Computed values

NaK3Rb2Cs2S4 in No. 42; AM05; volume: 34.2 Å³/atom
Zn2MgTe3 in No. 36; r²SCAN; volume: 30.3 Å³/atom
RuWTaTi in No. 99; GGA-PBEsol; volume: 15.4 Å³/atom
Cu3SbTe2S2 in Cmm2; HSE; volume: 23.6 Å³/atom
Ga2PtRhTi2 in No. 187; GGA-PBEsol; volume: 14.6 Å³/atom
As2O3 in P31c; r²SCAN (remark: doubtful: two programs disagree under PBEsol); volume: 15.4 Å³/atom [measured: As2O3 (P21/c): volume 15.74 Å³/atom (diffraction)]
Al2AuBa2 in No. 166; GGA-PBEsol; volume: 33.7 Å³/atom
tin sesquioxide in No. 12, -1% (001) biaxial strain; r²SCAN+D3(BJ); volume: 15.5 Å³/atom
delafossite copper gallium oxide, P = 2.5 GPa; PET-OMat-S+D3(BJ) (machine-learned potential); volume: 10.9 Å³/atom [measured: CuGaO2 (R-3m) at ambient pressure: volume 11.32 Å³/atom (diffraction)]
SnIn5Ni6 in No. 155; GGA-PBEsol; volume: 17.0 Å³/atom
Al4Cu3Ru in No. 123; r²SCAN+rVV10; volume: 13.0 Å³/atom
Rh2Ru4WTa in No. 12; r²SCAN; volume: 14.3 Å³/atom
Al2InPAs2 in No. 119; GFN1-xTB (tight binding); volume: 23.3 Å³/atom
ZnNiPdCa2 in No. 44; r²SCAN+rVV10; volume: 19.8 Å³/atom
PtAl2 in No. 140; r²SCAN; volume: 16.1 Å³/atom [measured: PtAl2 (Fm-3m): volume 17.20 Å³/atom (diffraction)]
SnZn3TeSe3 in Pm; AM05; volume: 26.1 Å³/atom
PdCoRuW in No. 47; PET-OMat-S (machine-learned potential); volume: 13.8 Å³/atom
GaAlIn4N6 in No. 6; r²SCAN; volume: 13.9 Å³/atom
VNO2F6 in Cmmm; vdW-DF2; volume: 11.9 Å³/atom
ZnAsTe in No. 31; GGA-PBEsol; volume: 22.8 Å³/atom
Cd2SiS4 in I-42m, +3% uniaxial strain along [100]; LDA; volume: 23.3 Å³/atom
GaAuSrN in No. 129; GGA-PBEsol; volume: 18.5 Å³/atom
Hf2Pb3O7 in No. 139; HSE; volume: 14.9 Å³/atom
CaNiS2 in Cmcm; HSE; volume: 20.2 Å³/atom